When Sb2SSeTe (R3m, no. 160) ((0001) in-plane biaxial strain of +1.5%) is calculated with PBE0@PBE, the calculated smallest direct gap is 0.976 eV.

We ran DFT-PBE on Au (Fm-3m) and found that its bulk modulus is 140 GPa. In the lab, it shows a bulk modulus of 173.2 GPa (298 K, isothermal).

When α-MgSO$_4$ (-0.75% uniaxial strain along [010]) is calculated with DFT (LDA), the hole mass (harmonic mean over directions) is 1.946 m_e.

When ZrTiSi$_2$ (Pmn2$_1$) (at 7.5 GPa) is calculated with r2SCAN+rVV10, the density of states within about 0.2 eV of the Fermi level is 0.263 states/eV per atom.

When Ti2GeSi3 (C2) is calculated with DFT-PBEsol, the volume is 14.2 Å³/atom.

We ran HSE06@PBE on SnSi5C6 (P3m1) (+1.5% uniaxial strain along [0001]) and found that its calculated band gap is 1.53 eV.

We ran DFT-PBE on spinel ZnCr$_2$Se$_4$ and found that its formation energy is -0.59 eV/atom.

When In4As3N (P-43m) is calculated with DFT-PBE (remark: doubtful: differences from other cells or methods may come from unequal k-meshes, smearings or other settings), the bulk modulus is 59 GPa.

When a two-dimensional (2D) nanosheet of PtSSe is calculated with DFT-PBE, the mean in-plane Young's modulus of the sheet is 67.83 N/m.

When β-Si$_3$N$_4$ (started as P63) is calculated with r2SCAN+D4 (remark: doubtful: it includes the strain energy of another functional's geometry), the energy relative to the P63/m structure is 0.02 meV/atom.

When α-SnS is calculated with DFT-HSE06, the calculated smallest direct gap is 1.418 eV. As measured, it has a smallest direct gap of 1.5 eV (orthorhombic alpha).

When MnPtAgAl (F-43m) is calculated with DFT (LDA), the formation energy is -0.25 eV/atom.

We ran vdW-DF-C09 on gray As and found that its highest zone-centre vibration of the computed cell is 236.1 cm⁻¹.

We ran PET-MAD-S 1.6 (machine-learned potential) on Pb2GeSe3 (P-3m1) (P-3m1 order with 33% unlike pairs) and found that its volume is 27.2 Å³/atom.

When Sc$_2$TeSe (P3m1) (-2.25% uniaxial strain along [1-100], other dimensions held) is calculated with DFT-r2SCAN, the density of states within about 0.4 eV of the Fermi level is 0.539 states/eV per atom.

When α-quartz SiO$_2$ (P3$_1$21) is calculated with B3LYP, the calculated band gap is 7.95 eV. Experiment gives it a band gap of 8.6 eV (XPS valence edge plus core-level electron energy loss onset).

We ran WC on AuCu$_2$ (I4/mmm) (-1% uniaxial strain along [110]) and found that its density of states within about 0.2 eV of the Fermi level is 0.303 states/eV per atom and its mean Fermi velocity is 10.29 10⁵ m/s.

We ran DFT-r2SCAN on Mg$_2$CrBiO$_6$ (Cmcm) and found that its calculated gap between filled and empty bands at the mesh's k-points, which can be wider than the band gap (0 if under 0.1 eV) is 0.00 eV.

We ran PET-OMat-S (machine-learned potential) on CuMn$_2$BiSe$_4$ (Cm) (+2% uniaxial strain along [010]) and found that its volume is 26.9 Å³/atom.

We ran DFT-PBEsol on 2H-GaAs and found that its volume is 23.0 Å³/atom. Experiment gives GaAs (F-43m) a volume of 22.59 Å³/atom (diffraction).

When NaMoO2 (R-3m) is calculated with DFT-PBEsol, the density of states within about 0.2 eV of the Fermi level is 0.264 states/eV per atom and the mean Fermi velocity is 6.345 10⁵ m/s.

When cubic Laves phase NbCr$_2$ (+1% biaxial strain in the (001) plane) is calculated with WC, the density of states within about 0.2 eV of the Fermi level is 1.116 states/eV per atom.

When Ti3CN2 (C2/m) is calculated with DFT-PBEsol, the density of states within about 0.4 eV of the Fermi level is 0.346 states/eV per atom.

When a two-dimensional (2D) nanosheet of LaLuGeI$_2$ is calculated with DFT-PBE (remark: doubtful: the gap is so narrow that the bands may be inverted), the hole mass (harmonic mean over directions) is 0.435 m_e.